First-principles data

HSE06 hybrid DFT gives wurtzite InN in P63mc a computed band-gap energy of 0.57 eV. Measurements on InN (P63mc) find a band gap of 0.7 eV (photoluminescence).
rev-vdW-DF2 gives MgGeO<sub>2</sub> in No. 99 (remark: doubtful) a cell length c of 4.415 Å.
DFT-LDA gives sphalerite zinc(II) selenide a bulk modulus B<sub>0</sub> of 71 GPa. Experiment gives it a bulk modulus of 62.4 GPa (zincblende).
PET-OMAD-S (machine-learned potential) gives SiC (carborundum) in No. 51 (remark: doubtful: it relaxed to a cell whose proportions differ from the given one's by over 8%) an atomic volume of 10.6 A^3/atom. Experimentally, SiC (R3m) has a volume of 10.33 Å³/atom (diffraction).
PET-OMat-S (machine-learned potential) gives CsCl-type MgY a bulk modulus B<sub>0</sub> of 40 GPa. In the lab, MgY (Pm-3m) shows a bulk modulus of 42 GPa (Voigt average from measured stiffnesses).
PET-OMat-S (machine-learned potential) gives NbTaSc<sub>2</sub>O<sub>8</sub> in No. 3 (under +2.25% shear between [010] and [100]) an energy difference ΔE with respect to the unstrained lattice of 1.118 meV per atom and a shearing stress (τ) of 1.348 GPa.
DFT-LDA predicts that Cd<sub>2</sub>SSe in No. 123 (remark: doubtful) has a mean density of states in a window of roughly ±0.2 eV centred on E<sub>F</sub> of 0.156 states/eV per atom.
GGA-PBEsol predicts that NiPd<sub>2</sub>PtSi<sub>4</sub> in No. 6 has a min. Si–1NN distance of 2.342 Å and a longest Si–neighbour distance in the first coordination sphere of 2.789 Å.